First-principles data

- tetragonal Mo2B (I4/mcm): DFT (r2SCAN) V/N 12.1 Å³/atom; vs observed: volume 12.15 Å³/atom (diffraction)
- cubic TiRu₂Si (#225): r2SCANh V/N 13.1 Å³/atom
- cubic Ga₄Ni₃Si₃ (#229): DFT (r2SCAN) V/N 14.0 Å³/atom
- monoclinic Co₄ScB₄ (#13): DFT (r2SCAN) V/N 9.6 Å³/atom
- tetragonal TaSrO₃ (#140): DFT (r2SCAN) V/N 13.1 Å³/atom
- hexagonal BPH (#186): DFT (r2SCAN) V/N 11.8 Å³/atom
- rutile VO2 (P42/mnm): DFT-PBEsol V/N 9.6 Å³/atom; vs observed: volume 9.77 Å³/atom (diffraction)
- Pb7Ti3O7I12 (P-3): DFT (r2SCAN) V/N 34.1 Å³/atom
- triclinic Ba₂Sr₃O₉ (#1): DFT (r2SCAN) V/N 15.8 Å³/atom
- hexagonal CdCa₉SiAs₁₀ (#174): r2SCAN+rVV10 V/N 28.0 Å³/atom
- monoclinic UPb₃O₆ (#15): DFT-PBEsol V/N 17.7 Å³/atom; vs observed: UPb3O6 (Pnma): volume 17.39 Å³/atom (diffraction)
- rhombohedral Hf₂CuN₃ (#166): DFT (r2SCAN) V/N 12.9 Å³/atom